{"formula": "orthorhombic VNb2TaC4", "sg": "Pmm2", "case": "keeping the TiNb2TaC4 lattice", "xc": "DFT (PBEsol)", "DOS within ~0.2 eV of E_F [states/eV per atom]": 0.431}
{"formula": "ScZrRuFe", "sg": "F-43m", "xc": "DFT (r2SCAN)", "remark": "without LO-TO splitting", "highest phonon wavenumber at q = 0 (without LO–TO splitting) [1/cm]": 264}
{"formula": "orthorhombic BeHgZnS3", "sg": "Imm2", "case": "(100) in-plane biaxial strain of -0.75%", "xc": "DFT (PBEsol)", "remark": "doubtful", "⟨ε_∞⟩": 7.044, "polarization-averaged long-wavelength refractive index": 2.654}
{"formula": "CsMg2Cd2As3", "sg": "Pmmm", "xc": "DFT (PBEsol)", "bulk modulus K [GPa]": 30}
{"formula": "cubic WO3", "sg": "Pm-3m", "case": "[001]–[110] shear strain: +4.5%", "xc": "DFT (r2SCAN)", "calculated minimum direct band gap [eV]": 1.894, "experiment": "unstrained WO3 (P21/c): smallest direct gap = 3.5 eV (direct optical gap, photoelectrochemical)"}
{"formula": "tetragonal InB3Sb4", "sg": "P-4m2", "xc": "LDA+SOC", "calculated bandgap energy [eV]": 0.00}
{"formula": "orthorhombic Ti6HfNb2In3", "sg": "Cmmm", "xc": "DFT (r2SCAN)", "average distance between Hf and its 8 nearest neighbours [Å]": 2.876}
{"formula": "TaCr2", "sg": "Fd-3m", "case": "+2% uniaxial strain along [111]", "xc": "BEEF-vdW", "V/N [Å3/atom]": 14.0, "experiment": "unstrained TaCr2 (P63/mmc): volume = 14.11 Å³/atom (diffraction)"}
{"formula": "β-cristobalite SiO2", "sg": "I-42d", "case": "(110) in-plane biaxial strain of +4.5%", "xc": "MACE-MPA-0 (machine-learned potential)", "remark": "without LO-TO splitting", "highest phonon wavenumber at q = 0 (without LO–TO splitting) [1/cm]": 1111, "experiment": "unstrained SiO2 (P42/mnm): highest zone-centre phonon = 966.2 cm⁻¹ (Raman)"}
{"formula": "rhombohedral Sr3In4O9", "sg": "R32", "xc": "DFT (r2SCAN)", "remark": "doubtful", "hole effective mass m_h* harmonically averaged over directions [m_e]": 1.956}
{"formula": "Ta2MoRh", "sg": "P4/mmm", "xc": "DFT (r2SCAN)", "remark": "doubtful: differences from other cells or methods may come from unequal k-meshes, smearings or other settings; without LO-TO splitting", "highest phonon wavenumber at q = 0 (without LO–TO splitting) [1/cm]": 248}
{"formula": "rhombohedral Y3ScO6", "sg": "R-3", "xc": "hybrid DFT (HSE06)", "unit-cell parameter a [Å]": 9.419, "c-axis length [Å]": 10.95, "mass density [g/cm3]": 4.826, "⟨d_NN⟩ [Å]": 2.148, "average distance between Y and its 6 nearest neighbours [Å]": 2.279}
{"formula": "monoclinic ZnC2N2S2", "sg": "C2/m", "xc": "rVV10", "formation energy from the elements [eV/atom]": -0.04}
{"formula": "tetragonal MgYSn2", "sg": "P4/mmm", "case": "[001]–[110] shear strain: +0.75%", "xc": "DFT (PBEsol)", "min. optical phonon freq. at Γ (imag. as negative) [1/cm]": 85.77}
{"formula": "OsPdBi", "sg": "F-43m", "xc": "DFT (PBEsol)", "DOS within ~0.2 eV of E_F [states/eV per atom]": 0.587, "⟨v_F⟩ [10⁵ m/s]": 5.684}
{"formula": "tetragonal TaNbPdNi", "sg": "P4mm", "xc": "hybrid DFT (HSE06)", "remark": "doubtful: it includes the strain energy of another functional's geometry", "formation energy from the elements [eV/atom]": -0.32}